Simulation summary

* tetragonal ZnNiHf₂N (P4/nmm): DFT (PBEsol) c33 288.0 GPa, c44 107.2 GPa, ν (Hill average) 0.306, speed of sound (longitudinal, polycrystalline) 4.966 km s⁻¹, speed of sound (shear waves, polycrystal) 2.624 km s⁻¹, θ_D from the mean sound velocity 366.3 K
* pyrite PdN₂ (Pa-3), (001) facet, 12.1 Å slab: mBEEF calculated bandgap energy 0.0 eV
* cubic Pt (Fm-3m): TM average DOS within approximately ±0.4 eV of the Fermi level 1.525 states/eV per atom
* monoclinic Sn₃Ge₅Se₃Te₅ (Pm), neutral V_Te center (site 5 of 5), 32 atoms per supercell, pure elements as reference: DFT (r2SCAN) (remark: doubtful: it includes the strain energy of another functional's geometry) defect formation enthalpy ΔH_f 1.0 eV
* Y6IrO12 (R-3): hybrid DFT (HSE06) calculated width of the largest electronic gap close to E_F 2.836 eV, calculated HOMO-LUMO energy gap ΔE_HL 2.203 eV, maximum site-projected spin moment 1.499 μ_B
* MgRh6Si4 (P-6m2), neutral Si-on-Rh antisite (5-fold site), 33-atom cell, from the pure elements: DFT (PBEsol) defect formation enthalpy ΔH_f 1.2 eV
* cubic Al₅Se₈ (F-43m), (001) facet, 15.6 Å slab: DFT (r2SCAN) average nearest-neighbor distance ⟨d_NN⟩ 2.451 Å, geometric slab thickness excluding atomic radii 13.62 Å, shortest interatomic distance d_min 2.361 Å
* tetragonal Zn₄AgSr₅ (P4/mmm), (101) facet, 7.5 Å slab: optPBE-vdW average DOS within approximately ±0.2 eV of the Fermi level 0.834 states/eV per atom
* CsYbS2 (P63/mmc), Cl substituting for S, 1 in 16: SOGGA (remark: doubtful: it includes the strain energy of another functional's geometry) substitution energy 0.6 eV
* CoCu3Al (I4mm), (110) surface, 7.5 Å film: DFT (LDA) calculated bandgap energy 0.0 eV
* SnGeO3 (R-3): rVV10 (remark: doubtful: differences from other cells or methods may come from unequal k-meshes, smearings or other settings) hole effective mass (harmonic mean over directions) 0.631 m_e
* NaTeAsO5 (P-1): PBEsol+D3(BJ) (remark: doubtful) hole effective mass (harmonic mean over directions) 1.871 m_e
* orthorhombic ZnHgS₂ (Pna2₁), (010) facet, 11.9 Å slab: hybrid DFT (HSE06) γ_surf 0.3 J m-2
* monoclinic TaLi₃O₄ (C2/m): HISS+SOC calculated bandgap energy 5.1 eV [experiment: TaLi3O4 (alloy, Fm-3m): band gap = 4.65 eV]
* tetragonal CrTa₈ (I4/mmm), (110) facet, 6.9 Å slab: hybrid DFT (HSE06) calculated bandgap energy 0.0 eV
* ScIBr (P21/m): DFT (LDA) average DOS within approximately ±0.4 eV of the Fermi level 0.727 states/eV per atom
* Mg5MnPt6 (Immm): DFT (PBEsol) average DOS within approximately ±0.4 eV of the Fermi level 0.273 states/eV per atom, spin polarization near the Fermi level -0.71 %, Voigt–Reuss–Hill shear modulus 67.34 GPa, Hill-averaged Young's modulus 174.9 GPa, maximum site-projected spin moment 3.841 μ_B, ν (Hill average) 0.299
* rhombohedral SnZnO₃ (R32), neutral Fᵢ center, 40 atoms per supercell: DFT (r2SCAN) net spin magnetization integrated over the cell 1 μ_B, maximum site-projected spin moment 0.082 μ_B
* monoclinic WScN₃ (P2₁/m): DFT (PBEsol) enthalpy of formation -1.1 eV atom⁻¹
* Cr₂W, (001) thin film, approx. thickness 13 Å, Mo instead of the outermost Cr: DFT (PBEsol) average DOS within approximately ±0.2 eV of the Fermi level 0.786 states/eV per atom
* Sr2IrAuIn4 (Amm2), neutral Au vacancy, 32-atom cell, from the pure elements: optPBE-vdW (remark: doubtful: it includes the strain energy of another functional's geometry) defect formation enthalpy ΔH_f 1.4 eV
* tetragonal CoVTa (P4/nbm): DFT (r2SCAN) volume per atom 14 Å³ per atom
* tetragonal AlCuAg₂ (P4mm), Sn_Al center, 1 out of 8: DFT (PBEsol) average DOS within approximately ±0.4 eV of the Fermi level 0.251 states/eV per atom
* La2Pd2O5 (P42/m), Ag substituting for Pd, 1 in 8: DFT (PBEsol) calculated HOMO-LUMO energy gap ΔE_HL 0.255 eV